Calculated properties

MoP in P-6m2, at 2 GPa by PBEsol -> volume 14.0 Å³/atom; vs observed: MoP (P-6m2) at ambient pressure: volume 14.35 Å³/atom (diffraction)
WMoN in I41md by MACE-MPA-0 (machine-learned potential) -> volume 12.2 Å³/atom
rock-salt NbC in Fm-3m, at 1.5 GPa by r2SCAN -> volume 11.2 Å³/atom; vs observed: NbC (Fm-3m) at ambient pressure: volume 11.16 Å³/atom (diffraction)
ε-TaN in P-62m, no. 189 by PBEsol -> density of states within about 0.2 eV of the Fermi level 0.095 states/eV per atom, Drude plasma energy (mean over directions) 3.285 eV, Drude plasma energy (in the basal plane) 3.296 eV, Drude plasma energy (along c) 3.263 eV, resistivity times mean free path, ρλ (mean over directions) 33.93 10⁻¹⁶ Ω m², resistivity times mean free path, ρλ (in the basal plane) 32.72 10⁻¹⁶ Ω m²